Computed values

compound & symmetry & system & method & remark & volume [Å³/atom] & experiment \\
\hline
Ti3Mo2Si3C8 & P3m1 & - & DFT-HSE06 & - & 11.9 & - \\
Ti3Ta3Si4 & Amm2 & - & DFT-r2SCAN & - & 15.3 & - \\
MgCd$_{6}$O$_{7}$ & Imm2 & - & r²SCAN+D4 & - & 15.4 & - \\
Ta$_{2}$Nb$_{2}$AsN$_{3}$ & Pmm2 & +1.6% biaxial strain in the (001) plane & BEEF-vdW & - & 12.9 & - \\
RhAgCu$_{4}$ & P4/mmm & - & DFT-PBEsol & - & 12.6 & - \\
CaAl2TiO6 & R-3 & - & rigid-ion Morse (force field) & - & 11.6 & - \\
ScNi$_{4}$Au & F$\bar{4}$3m & - & DFT (LDA) & - & 12.3 & - \\
SnSe & P3m1 & -2.4% biaxial strain in the (0001) plane & r²SCAN+rVV10 & - & 30.0 & unstrained SnSe (Fm-3m): volume 27.27 Å³/atom (diffraction) \\
TiO & P$\bar{6}$m2 & - & revTPSS & - & 9.7 & TiO (Fm-3m): volume 9.89 Å³/atom (diffraction) \\
CdSc$_{4}$Zr & P4/mmm & - & DFT-r2SCAN & - & 23.6 & - \\
CuSeO$_{3}$ & P$\bar{1}$ & - & DFT (LDA) & not the ground state & 12.8 & CuSeO3 (P21/c): volume 13.36 Å³/atom (diffraction) \\
Zr$_{4}$AgAl$_{3}$ & I4/mmm & - & DFT (LDA) & - & 18.4 & - \\